PET-OMat-S+D3(BJ) (machine-learned potential) gives monoclinic GeN₈Si₅ [Pm, #6] a formation energy of -1.09 eV/atom.
PBE predicts that A15 AlNb₃ [Pm3̄n, #223] (remark: doubtful: it includes the strain energy of another functional's geometry) has a formation energy of -0.17 eV/atom. In experiments on it, the formation enthalpy is -77 kJ/mol (powder, 298 K, Knudsen effusion vapour pressure).
PBE gives rhombohedral Li₂NbO₆V [R3̄, #148] (remark: doubtful) a conduction-band effective mass of 0.57 mₑ.
PBE predicts that Ca2WMoO8 [C2] (-2.4% uniaxial strain along [010]) has an elastic strain energy of 1.073 meV/atom and a uniaxial stress (tension positive) of -0.805 GPa.
HSE06@PBE gives MgSnO3 [R32] (-2.4% uniaxial strain along [11-20]) a calculated direct band gap of 4.048 eV.
r2SCAN predicts that cubic Ag₂O has an elastic constant C11 of 84.64 GPa, an elastic constant C12 of 83.21 GPa and an elastic constant C44 of -0.97 GPa.
PBE predicts that tetragonal AuCoInZr [P4mm, #99] has a density of states N(E) averaged over approximately E_F ± 0.2 eV of 0.635 states/eV per atom and a mean Fermi speed of 3.525 10⁵ m/s.
GFN1-xTB (tight binding) gives diamond cubic Si [Fd-3m] a calculated energy gap of 0.58 eV. When it is measured, the band gap is 1.12 eV (diamond cubic, 300 K, absorptance spectroscopy with Tauc analysis).
PET-OMAD-S (machine-learned potential) gives trigonal Cd₃MgO₄ [P3m1, #156] an average volume per atom of 15.1 Å³ per atom.
PBEsol predicts that trigonal LiMg₂ [P3̄m1, #164] (+2.25% uniaxial strain along [11-20], other dimensions held) has a calculated energy gap of 0.00 eV.
HSE06@PBE predicts that trigonal SSe₃Zr₂ [P3̄m1, #164] (P-3m1 order with 25% unlike pairs) has a calculated energy gap of 1.01 eV.
HSEsol gives diamond-cubic Ge [Fd-3m] a calculated direct band gap of 0.257 eV.